GGA-PBEsol predicts that Zn₂HgS₃ (space group P3m1) has a density ρ of 5.584 g/cm³, a mean nearest-neighbour (NN) spacing of 2.362 Å, a cell parameter a of 3.889 Å, a c-axis length of 19.41 Å and a ⟨d_NN⟩ (Zn site, 4-fold coordination) of 2.348 Å.

GGA-PBEsol gives PbSnSSe (space group R3m) (-1% isotropic strain within the (0001) plane) a cell parameter a of 4.140 Å, a c-axis length of 20.71 Å, a density ρ of 7.082 g/cm³, a mean nearest-neighbour (NN) spacing of 2.911 Å, a shortest center-to-vertex distance in the Pb coordination polyhedron of 2.947 Å and a longest Pb bond length in the first coordination shell of 3.022 Å.

GGA-PBE gives Er2V17B3 (space group R-3m) a cell parameter a of 9.056 Å and a c-axis length of 13.50 Å.

GGA-PBE gives SnSi₃O₈ (space group Fmm2) (at 1 GPa) a longest O bond length in the first coordination shell of 1.639 Å and a relative volume variation of -1.050 %.

MACE-MPA-0 (machine-learned potential) gives BiMn2ScO6 (space group R3) (-2.4% biaxial strain in the (0001) plane, other dimensions held) a ΔE vs. the undeformed cell of 16.21 meV per atom and a mean biaxial stress (tension positive) of -9.214 GPa.

GLLB-SC gives In₂AlP₃ (space group P3m1) (under uniaxial strain of +1.6% in the [0001] direction) a calculated E_g of 1.94 eV.

GGA-PBEsol gives TiCr₃Al₂C₂ (space group P3m1) (under uniaxial strain of +1.2% in the [112̄0] direction) an electronic DOS in a window of about ±0.2 eV centered on the Fermi energy of 0.596 states/eV per atom, a ΔE vs. the undeformed cell of 1.574 meV per atom and a uniaxial stress (+ tensile, − compressive) of 3.673 GPa.

GGA-PBEsol predicts that InGa₃P₄ (space group R3m) has a cell volume per atom of 21.4 Å3/atom.

MACE-MPA-0 (machine-learned potential) gives La₂YAl₃O₉ (space group P4/mmm) (+1.5% isotropic strain within the (001) plane) a ΔE vs. the undeformed cell of 5.393 meV per atom and a mean biaxial stress (tension positive) of 5.190 GPa.

r2SCAN meta-GGA predicts that SnWO5 (space group Pmn21) (-4.5% biaxial strain in the (010) plane) has a calculated E_g^dir of 1.524 eV.

GGA-PBE predicts that ZrTaC₂ (space group P4/mmm) has an electronic DOS in a window of about ±0.2 eV centered on the Fermi energy of 0.287 states/eV per atom and an average Fermi velocity of 7.480 10⁵ m/s.

GGA-PBEsol predicts that Ba₂ZrTiO₆ (space group Fm3̄m) (under uniaxial strain of +0.5% in the [110] direction) has a calculated E_g^dir of 2.361 eV.

GFN1-xTB (tight binding) gives W3MoS4Se4 (space group Pm) (+1.5% uniaxial strain along [010]) (remark: doubtful) an effective mass of electrons of 0.98 m_e.

GGA-PBE gives an atomically thin sheet of SnSSe (remark: doubtful) an EA of 5.43 eV.

mBJ predicts that GeHf₂N₄ (space group P2₁/m) (remark: doubtful) has an effective mass of electrons of 0.53 m_e.

GGA-PBEsol gives GaAl₂As₃ (space group Imm2) (at 1.5 GPa) (remark: without LO-TO splitting) a highest optical phonon frequency at Γ of 364 cm^-1.

Experimentally, Ga0.8In0.2As (alloy, F-43m) has a band gap of 1.13 eV (film, 300 K, direct, epitaxial single crystal on (100) GaAs, n = 1e17 to 1e18 cm-3, electroreflectance). HSE06@PBE gives InGa₄As₅ (space group I4̄) a calculated E_g^dir of 0.961 eV.

GFN1-xTB (tight binding) gives GaAlP₂ (space group Pm) (Pm atomic arrangement with 56% mixed pairs) an energy relative to the Pm ordering with 44% unlike pairs of -6.754 meV per atom.

HSE06@PBE gives hexagonal GeSb₄Te₇ (+1% isotropic strain within the (0001) plane) (remark: doubtful: the step to a band edge, which was taken from another method's bands, may not hold here) a calculated E_g^dir of 0.207 eV.

GGA-PBEsol predicts that SnP2 (space group Pa-3) has a cell volume per atom of 20.8 Å3/atom.

GGA-PBE predicts that HfZrO₄ (space group I4₁/a) (under uniaxial strain of +0.8% in the [001] direction) has an effective mass of electrons of 0.88 m_e.

DFT-LDA predicts that beta-NiZn (space group Pm-3m) has an electronic DOS in a window of about ±0.2 eV centered on the Fermi energy of 0.546 states/eV per atom and an average Fermi velocity of 4.746 10⁵ m/s.

GGA-PBEsol gives Fe₃Co₄Pt (space group Cmmm) (under uniaxial strain of -1.2% in the [001] direction) a cell volume per atom of 11.6 Å3/atom.

r2SCAN meta-GGA predicts that La₂ScFeO₆ (space group R3̄) (at 20 GPa) has a relative volume variation of -13.01 %.

DFT-LDA predicts that TaSi₃C₄ (space group P3m1) has an electronic DOS in a window of about ±0.2 eV centered on the Fermi energy of 0.303 states/eV per atom.

GGA-PBE predicts that PbTi2SnO6 (space group P4/mmm) (at 4.5 GPa) (remark: doubtful: the result may have an error that comes from the set-up or the analysis) has an effective mass of electrons of 0.66 m_e.

GFN1-xTB (tight binding) gives WMoS₂Se₂ (space group P3m1) (-4.5% isotropic strain within the (0001) plane) (remark: doubtful: it relaxed to a cell whose proportions differ from the given one's by over 8%) a ΔE vs. the undeformed cell of 48.27 meV per atom and a mean biaxial stress (tension positive) of -10.33 GPa.

MACE-MPA-0+D3(BJ) (machine-learned potential) predicts that MgZnSe₂ (space group P6₃mc) (at 2 GPa) has a cell volume per atom of 23.7 Å3/atom.

HSE06@PBE gives Mg2ZnO3 (space group P-3m1) (-0.8% uniaxial strain along [1-100]) a calculated E_g of 5.01 eV.

In the lab, CuS (P63/mmc) shows a highest zone-centre phonon of 475 cm⁻¹ (film, Raman spectroscopy). GGA-PBE gives CuS (space group F-43m) (remark: without LO-TO splitting) a highest optical phonon frequency at Γ of 266 cm^-1.

GGA-PBEsol predicts that HgInGaSe₄ (space group Aem2) (remark: doubtful: the gap is so narrow that the bands may be inverted) has an effective mass of electrons of 0.06 m_e.

EAM (force field) predicts that Fe₅Co₄Pd (space group P4/m) (under uniaxial strain of -2.4% in the [110] direction) has a cell volume per atom of 11.6 Å3/atom.